Measurements on AgInTe2 (I-42d) find a volume of 33.02 Å³/atom (diffraction). At the PET-OMat-S (machine-learned potential) level, chalcopyrite silver indium telluride shows a V/N of 35 Å3/atom.
In experiments on AuIn2 (Fm-3m), the volume is 22.91 Å³/atom (diffraction). At the DFT (PBEsol) level, AuIn₂ (Pnma, #62) shows a V/N of 22 Å3/atom.
At the DFT (PBEsol) level, Sc3Ni2Ag (P4/mmm) (+2.4% biaxial strain in the (100) plane) shows a V/N of 17 Å3/atom.
According to HISS, Y₂TaN₃O (Immm, #71) has a V/N of 13 Å3/atom.
Measurements on unstrained AgGaTe2 (I-42d) find a volume of 29.51 Å³/atom (diffraction). At the CHGNet 0.3.0 (machine-learned potential) level, chalcopyrite silver gallium telluride (-0.5% [110] uniaxial strain) (remark: doubtful: it relaxed to a cell whose proportions differ from the given one's by over 8%) shows a V/N of 31 Å3/atom.
According to DFT (PBEsol), Mg₂In₃ (R3̄m, #166) (-4.5% (112̄0) biaxial strain) has a V/N of 23 Å3/atom.
At the optPBE-vdW level, Ca3Y (P4/mmm) shows a V/N of 39 Å3/atom.
At the PET-OMat-S (machine-learned potential) level, Ni₂CoIn₂ (P3m1, #156) shows a V/N of 16 Å3/atom.
According to DFT (PBEsol), Ti₄CrCu₃ (P4/mmm, #123) has a V/N of 14 Å3/atom.
At the BEEF-vdW level, Ti₇Te (Fm3̄m, #225) shows a V/N of 17 Å3/atom.
Measurements on NbIrGe (Pnma) find a volume of 15.52 Å³/atom (diffraction). According to DFT (r2SCAN), NbIrGe (P4̄2m, #111) has a V/N of 18 Å3/atom.
At the r2SCAN+rVV10 level, carbon monoxide (CO) (Fm3̄m, #225) shows a V/N of 8 Å3/atom.
According to DFT (LDA), brucite-type H₂CoO₂ has a V/N of 7 Å3/atom.
At the MACE-MPA-0 (machine-learned potential) level, VFe3 (I4/mmm) shows a V/N of 12 Å3/atom.
At the PET-MAD-S 1.6 (machine-learned potential) level, KRb₂Pb₂Cl₈ (P1̄, #2) shows a V/N of 43 Å3/atom.
At the DFT (r2SCAN) level, In₂GaP₃ (P4̄m2, #115) shows a V/N of 24 Å3/atom.
According to DFT (r2SCAN), Li₂CuPS₄ (I4̄2m, #121) has a V/N of 18 Å3/atom.
At the DFT (r2SCAN) level, BaPb₂O₃ (C2/c, #15) (pressure: 2 GPa) shows a V/N of 21 Å3/atom.
According to PET-OMat-S (machine-learned potential), HgZn₃SSe₃ (Cm, #8) (+1.2% (001) biaxial strain) has a V/N of 25 Å3/atom.
Measurements on unstrained C4H10N2O2 (Pnma) find a volume of 10.03 Å³/atom (293 K, diffraction). At the SevenNet-l3i5+D3(BJ) (machine-learned potential) level, C₄H₁₀N₂O₂ (Pnma, #62) (+0.8% (100) biaxial strain) shows a V/N of 10 Å3/atom.
According to CHGNet 0.3.0 (machine-learned potential), HfZrTi₆Mn₄ (I4/mmm, #139) (pressure: 5 GPa) has a V/N of 15 Å3/atom.
According to DFT (PBEsol), SnGe4C (Cm) (-1.5% uniaxial strain along [001]) has a V/N of 20 Å3/atom.
According to PET-MAD-S 1.6 (machine-learned potential), HfV₂WO₁₀ (P4, #75) (pressure: 2.5 GPa) has a V/N of 13 Å3/atom.
According to SCAN, KLaSn₂O₆ (P4/mmm, #123) (-1.2% [100] uniaxial strain) has a V/N of 13 Å3/atom.